GGA-PBEsol run on CaYAgS3 (space group C2/m), P_S center (next to 4 Ag and 2 Y), substituted fraction x = 1/18 (remark: doubtful: it relaxed to a cell whose proportions differ from the given one's by over 8%) finished: calculated largest energy gap near the Fermi level = 0.217 eV, calculated energy gap between occupied and unoccupied states = 0.000 eV
HSE run on KFeMo2O8 (space group P-3) finished: calculated largest energy gap near the Fermi level = 3.640 eV, calculated energy gap between occupied and unoccupied states = 3.640 eV, highest spin moment of any atom = 4.218 Bohr magnetons
evGW0@PBEsol run on BiTeO4 (space group Cc), V_Te^0 center (3-fold site), periodic cell with 24 atoms (remark: doubtful) finished: calculated largest energy gap near the Fermi level = 1.441 eV
HSE run on Cu2ZnI4 (space group I-42m), I_Cu^0 center, periodic cell with 35 atoms finished: calculated largest energy gap near the Fermi level = 2.163 eV, calculated energy gap between occupied and unoccupied states = 2.163 eV; vs measured: Cu2ZnI4 (I-42m): band gap 3.1 eV (film, optical absorption)
DSH run on Sr3SSe2 (space group P-3m1), neutral S vacancy, 24-atom cell finished: calculated largest energy gap near the Fermi level = 2.200 eV, calculated energy gap between occupied and unoccupied states = 1.436 eV
HISS run on wurtzite ZnS (space group P63mc), Rh substituting for Zn, 1 in 18 finished: calculated largest energy gap near the Fermi level = 2.758 eV, calculated energy gap between occupied and unoccupied states = 2.758 eV, total spin moment per cell = 3 Bohr magnetons, highest spin moment of any atom = 2.015 Bohr magnetons; vs measured: undoped ZnS (2H, P63mc): band gap 3.91 eV (2 K, gap at Gamma)
HSE06+D3(BJ) run on TeAsI (space group P21/m), V_Te^0 center, periodic cell with 24 atoms finished: calculated largest energy gap near the Fermi level = 1.399 eV, calculated energy gap between occupied and unoccupied states = 1.399 eV
HSE run on LaInOSe2 (space group Aem2), V_Se^0 center (next to 1 In), periodic cell with 30 atoms finished: calculated largest energy gap near the Fermi level = 1.613 eV, calculated energy gap between occupied and unoccupied states = 1.613 eV
optB88-vdW run on Hf3SnO8 (space group C2/m) finished: calculated largest energy gap near the Fermi level = 2.813 eV, calculated energy gap between occupied and unoccupied states = 2.813 eV
r²SCAN run on LiH3Se2O6 (space group P1), Se_i^0 center, periodic cell with 72 atoms finished: calculated largest energy gap near the Fermi level = 3.302 eV, calculated energy gap between occupied and unoccupied states = 3.302 eV; vs measured: undoped LiH3Se2O6 (Pc): optical gap 4.9 eV (single crystal, 298 K, approximate value, optical absorption edge)
HSE run on Hf3TiO8 (space group P-43m), Hf_i^0 center, periodic cell with 24 atoms finished: calculated largest energy gap near the Fermi level = 3.417 eV, calculated energy gap between occupied and unoccupied states = 0.961 eV
HSE run on TiO2-II (space group Pbcn), As_O center, substituted fraction x = 1/32 finished: calculated largest energy gap near the Fermi level = 1.697 eV, calculated energy gap between occupied and unoccupied states = 1.198 eV, total spin moment per cell = 1 Bohr magnetons, highest spin moment of any atom = 0.560 Bohr magnetons; vs measured: TiO2 (Pbcn): optical gap 3.18 eV (nanostructure, roughly, taken as an indirect gap, at an unstated temperature, by EELS and diffuse reflectance, on a nanocrystalline powder)
GGA-PBEsol run on InAl2As3 (space group Cc) finished: calculated largest energy gap near the Fermi level = 1.100 eV, calculated energy gap between occupied and unoccupied states = 1.100 eV
r2SCAN50 run on Pb2CdS3 (space group Immm) finished: calculated largest energy gap near the Fermi level = 3.232 eV, calculated energy gap between occupied and unoccupied states = 3.232 eV
HSE run on Cd5STe4 (space group Cm), As_Te center (site 4 of 4), substituted fraction x = 1/12 finished: calculated largest energy gap near the Fermi level = 1.254 eV, calculated energy gap between occupied and unoccupied states = 0.000 eV
GGA-PBEsol run on Cu2AlBS4 (space group I-4) finished: calculated largest energy gap near the Fermi level = 1.798 eV, calculated energy gap between occupied and unoccupied states = 1.798 eV
r2SCAN+rVV10 run on Na2AgSbCl6 (space group R3) finished: calculated largest energy gap near the Fermi level = 2.689 eV, calculated energy gap between occupied and unoccupied states = 2.689 eV
HSE run on tetragonal SrHfO3, K_Sr center, substituted fraction x = 1/6 finished: calculated largest energy gap near the Fermi level = 5.377 eV, calculated energy gap between occupied and unoccupied states = 0.000 eV, total spin moment per cell = 1 Bohr magnetons, highest spin moment of any atom = 0.110 Bohr magnetons; vs measured: undoped SrHfO3 (cubic perovskite, Pm-3m): band gap 6.1 eV
MGGAC run on chalcopyrite CdGeAs2 (space group I-42d), Ru substituting for Ge, 25% Ru finished: calculated largest energy gap near the Fermi level = 0.498 eV, calculated energy gap between occupied and unoccupied states = 0.498 eV; vs measured: undoped CdGeAs2 (I-42d): band gap 0.57 eV
HSE run on Cu4P3Se4 (space group P-1) finished: calculated largest energy gap near the Fermi level = 1.687 eV, calculated energy gap between occupied and unoccupied states = 1.687 eV
HSE run on ScAl4N5 (space group Cm) finished: calculated largest energy gap near the Fermi level = 4.127 eV, calculated energy gap between occupied and unoccupied states = 4.127 eV; vs measured: Al0.8Sc0.2N (alloy, P63mc): band gap 5.0 eV (film, absorption edge from spectroscopic ellipsometry)
HSE run on Zn2NBr (space group Pna21), P_N center, substituted fraction x = 1/8 finished: calculated largest energy gap near the Fermi level = 2.802 eV, calculated energy gap between occupied and unoccupied states = 2.802 eV; vs measured: undoped Zn2NBr (Pna21): band gap 3.28 eV
HSE run on InGa2Al3As6 (space group R3), P_As center (site 2 of 4), substituted fraction x = 1/24 finished: calculated largest energy gap near the Fermi level = 1.647 eV, calculated energy gap between occupied and unoccupied states = 1.647 eV
DD-RSH-CAM run on chalcopyrite CuGaTe2 finished: calculated largest energy gap near the Fermi level = 1.459 eV, calculated energy gap between occupied and unoccupied states = 1.459 eV; vs measured: band gap 1.23 eV (chalcopyrite)
GW (G0W0@HSE06) run on cubic BAs (space group F-43m) finished: calculated largest energy gap near the Fermi level = 1.932 eV, calculated energy gap between occupied and unoccupied states = 1.932 eV; vs measured: band gap 1.82 eV (zincblende)
DD-r2SCANH run on Al6PAsSb4 (space group P1), neutral Sb-on-As antisite, 48-atom cell finished: calculated largest energy gap near the Fermi level = 1.647 eV, calculated energy gap between occupied and unoccupied states = 1.647 eV
HSE run on MgZn2S2Te (space group Imm2), Li_Mg center, substituted fraction x = 1/5 finished: calculated largest energy gap near the Fermi level = 1.615 eV, calculated energy gap between occupied and unoccupied states = 0.000 eV
DD-PBE0 run on M-YTaO4 (space group C2/c), As substituting for O (3-fold site), 1 in 16 finished: calculated largest energy gap near the Fermi level = 2.107 eV, calculated energy gap between occupied and unoccupied states = 2.107 eV, total spin moment per cell = 1 Bohr magnetons; vs measured: undoped YTaO4 (C2/c): band gap 5.0 eV (transmittance)
HSE run on InGa7P2As6 (space group Cmm2), Bi_As center (site 3 of 3), substituted fraction x = 1/12 finished: calculated largest energy gap near the Fermi level = 1.085 eV, calculated energy gap between occupied and unoccupied states = 1.085 eV
r²SCAN run on Ba2Ta2O7 (space group Cmcm) finished: calculated largest energy gap near the Fermi level = 3.461 eV, calculated energy gap between occupied and unoccupied states = 3.461 eV
HSE run on LaHfNO2 (space group I212121), V_La^0 center, periodic cell with 30 atoms (remark: doubtful: a hybrid seldom loses a moment, so this one has probably kept a false state from its start) finished: calculated largest energy gap near the Fermi level = 3.713 eV, calculated energy gap between occupied and unoccupied states = 0.000 eV, total spin moment per cell = 0.001 Bohr magnetons, highest spin moment of any atom = 0.010 Bohr magnetons; vs measured: undoped LaHfNO2 (Pnma): band gap 3.35 eV
r2SCAN+D3(BJ) run on CdIn2O4 (space group I41/amd), Cu substituting for Cd, 1 in 4 finished: calculated largest energy gap near the Fermi level = 0.364 eV, calculated energy gap between occupied and unoccupied states = 0.364 eV